Calculated properties

rhombohedral magnesium metastannate(11-20) surface in R3c (against: GaN) was studied in HSE06, as a correction to r2SCAN+rVV10, where its HSE06-calculated ionization energy (IE) equals 9.05 eV and its electron affinity (EA) from the HSE06 hybrid functional equals 4.84 eV.
Within PBEsol, YWC2 in Pnma is found to have a density of 9.69 g/cm³, a signed distance to the hull of all other phases (positive above) of 14 meV per atom and a density of states at the Fermi level of 0.30 per eV per atom.
A15 trivanadium silicide was studied in r2SCAN+rVV10 (remark: the magnetic order is undecided), where its maximum atomic magnetic moment μ_max equals 0.18 μB, its μ_0M equals 0.17 T, its abs((N_↑ − N_↓)/(N_↑ + N_↓)) at E_F equals 32 % and its E(lowest non-FM order) − E(FM) equals 4 meV per magnetic atom.
monoclinic LuCuW₂O₈ in P2/c was studied in r²SCAN, where its mean atomic volume equals 11.9 Å³/atom. In experiments on it, the volume is 12.02 Å³/atom (diffraction).
monoclinic NiRhTe₄ in C2/m was studied in r²SCAN, where its bulk modulus B_0 equals 44 GPa.
orthorhombic Y₁₂Cu₅Bi in Immm was studied in r²SCAN, where its bulk modulus B_0 equals 53 GPa.
triclinic Ag₄MnIr₃(SO₄)₈ in P-1 was studied in r2SCANh, where its maximum atomic magnetic moment μ_max equals 4.22 μB and its μ_0M equals 0.11 T.
Within HSE06, monoclinic Pb₈Sn₇RuTe₁₆ in Cm is found to have a theoretical band gap of 0.25 eV.
A substitutional Sb impurity at the Te site in cubic magnesium telluride in F-43m was studied in r2SCAN+rVV10, against HSE06's band edges, where its depth of the deepest CTL from the closest band edge equals 1.22 eV, its donor ionization energy equals 2.84 eV and its E_A − E_V of the dopant equals 1.22 eV.
rhombohedral CaLa₂HfO₆ in R-3 was studied in r2SCAN+U ΔSCF, scaled to measurement, where its estimated lowest 4f→5d absorption energy of Ce³⁺ equals 3.79 eV.
Ho(OH)2Br in P21/m was studied in HSE06+D3, where its ΔH_f equals -2.19 eV/atom.
ZrBi2 in Pnnm was studied in r2SCAN+rVV10, where its γ (most stable face and termination) equals 0.57 J m⁻².
orthorhombic Ho₈Cr₇O₂₈(NO₄) in I222 was studied in r2SCAN+U, where its density equals 6.03 g/cm³ and its signed distance to the hull of all other phases (positive above) equals 41 meV per atom.
orthorhombic CuZn₂AlO₄ in Fmm2 (spin-paired calculation) was studied in r²SCAN, where its mean atomic volume equals 11.4 Å³/atom.
monoclinic CaCu₃Mn₂Ru₂O₁₂ in C2/m was studied in r²SCAN (remark: the magnetic order is undecided), where its maximum atomic magnetic moment μ_max equals 2.64 μB, its μ_0M equals 0.18 T, its abs((N_↑ − N_↓)/(N_↑ + N_↓)) at E_F equals 98 % and its E(lowest non-FM order) − E(FM) equals -1 meV per magnetic atom.
rhombohedral Zr₂CO(10-17) surface in R-3m was studied in r²SCAN, where its specific surface energy equals 1.75 J m⁻².
monoclinic PdAl₃₁Bi₁₆P₁₆ in C2 was studied in r2SCAN+rVV10, where its elastic shear modulus equals 33 GPa and its modulus of elasticity equals 85 GPa.
tetragonal Cu₁₆Mg₇MnSn₈Te₃₂ in I-42m was studied in r2SCAN+rVV10, where its ΔH_f equals -0.34 eV/atom.
Within r²SCAN, tetragonal Mn₆GaSnC₂ in P4/mmm is found to have a bulk modulus B_0 of 104 GPa.
Within r²SCAN, triclinic Sc₂Zr₅O₁₃ in P-1 is found to have an elastic shear modulus of 100 GPa and a modulus of elasticity of 260 GPa.
Within r²SCAN, Ca4Zr4Ge7RuO28 in P1 is found to have a total magnetic moment per atom of 0.00 Bohr magnetons per atom.
Within r²SCAN, tetragonal Ti₄VGe₃(101) surface in I4/mcm is found to have a work function φ of 3.94 eV.
tetragonal CuIn₂PS₂(001) surface in I-4m2 was studied in r2SCAN+rVV10 (remark: may be polar), where its specific surface energy equals 1.24 J m⁻².
monoclinic InAl₂As₃(021) surface in Cc was studied in r2SCAN+rVV10, where its specific surface energy equals 1.05 J m⁻².